Q: What does rev-vdW-DF2 give for a neutral Pt antisite on the Se site (next to 3 Pt) in SnPtS$_2$Se$_2$ in P3m1, no. 156 (24-atom supercell)?
A: The average outward relaxation of the first-neighbor shell around the defect is -0.181 angstrom and the greatest distance moved by any host atom is 0.401 angstrom.

Q: What does optB86b-vdW give for a slab model of the (001) surface of tantalum metal (Ta) (ca. 10 Å thick, outermost tantalum exchanged for gold)?
A: The density of states within about 0.2 eV of the Fermi energy is 0.935 states/eV per atom.

Task: estimate the DFT-r2SCAN result for wurtzite cadmium sulphide(10$\bar{1}$0) (10.7 Å slab).
Answer: specific surface energy 0.42 J/m2

Q: What does PBE+D3(BJ) give for tetragonal rutile stannic oxide(100) (7.2 Å slab) (remark: doubtful: it includes the strain energy of another functional's geometry)?
A: The specific surface energy is 1.42 J/m2.

When undoped GaN (P63mc) is measured, the band gap is 3.5 eV (bulk).
Task: estimate the DFT-PBE result for S incorporated on the N sublattice in gallium(III) nitride (GaN) (substituted fraction x = 1/18).
Answer: calculated largest E$_g$ near the Fermi energy 1.804 eV and calculated E$_{LUMO}$ − E$_{HOMO}$ 0.000 eV

Task: estimate the DFT-PBEsol result for the (10-10) surface of AuCuSb2 in P-3m1 (3.7 Å film).
Answer: electron work function 4.11 eV

Q: What does DFT-PBEsol give for ThGa in Pnma?
A: The density of states within about 0.4 eV of the Fermi energy is 0.870 states/eV per atom.

Task: estimate the DFT-PBE result for the (100) surface of Ga3As2Sb in Imm2 (8.3 Å film).
Answer: E$_{vac}$ − E$_{VBM}$ 4.70 eV

Task: estimate the revPBE+SOC result for HfTiN$_2$ in P4/nmm, no. 129.
Answer: density of states within about 0.4 eV of the Fermi energy 0.378 states/eV per atom

Q: What does DFT-PBE give for Si$_5$Ge$_3$ in P$\bar{4}$3m, no. 215?
A: The Γ-point frequency of the computational cell's topmost phonon branch is 451.0 1/cm.

Q: What does DFT-PBEsol give for CoNi2Al3 in P21/m?
A: The heat of formation is -0.65 eV atom⁻¹.

Experimentally, TiFe (Pm-3m) has a formation enthalpy of -45 kJ/mol (at 298 K, by solution calorimetry).
Task: estimate the DFT-r2SCAN result for B2 TiFe.
Answer: heat of formation -0.24 eV atom⁻¹